DFT results

Compound, Space group, Case, expt., Theory, Remark, Atomic volume [Å^3/atom]
Sr₂Ni₃, Immm, -, -, PET-OMat-S (machine-learned potential), -, 20.5
orthorhombic copper germanium selenide, Imm2, ε_biax = +1% in the (010) plane, "unstrained Cu2GeSe3 (Cc): volume = 21.48 Å³/atom (293 K, diffraction)", DFT-PBEsol, -, 21.4
Al₃B₂As₅, R3m, -, -, r2SCANh, -, 19.1
B₂CO, I4̄2d, at a pressure of 10 GPa, -, DFT (LDA), -, 6.1
tetrapalladium sulfide (Pd₄S), P4̄2₁c, -1% strain applied along the [110] axis, -, r2SCAN+D3(BJ), -, 14.6
As2Se5, Fdd2, -, -, DFT-r2SCAN, -, 38.4
MgZnTe₂, P4̄m2, ε_biax = -2.25% in the (001) plane, -, DFT-PBEsol, -, 29.9
molybdenum triboride (MoB₃), C2/m, -, -, HSE03+SOC, -, 8.4
CsRbAl₂S₄, C2, -2% strain applied along the [010] axis, -, DFT-PBEsol, -, 28.7
HfCu, Cmme, -, -, DFT-PBEsol, -, 16.3
3R-molybdenum disulfide, R3m, -, volume = 17.73 Å³/atom (diffraction), r2SCAN+D3(BJ), -, 17.8
Co3CuN, Pm-3m, -, -, HSE12, -, 10.6
FrK₂F₃, P3̄m1, +2.4% strain applied along the [0001] axis, -, PET-MAD-S 1.6 (machine-learned potential), -, 22.6
Ba₂HgCu, R3m, -, -, DFT-r2SCAN, -, 40.7
InGaZnO4, R3m, at 5 GPa, -, PET-OMAD-S (machine-learned potential), -, 11.4
Cu₃Nb₂O₈, P1̄, -, -, DFT-HSE06, not the ground state, 11.6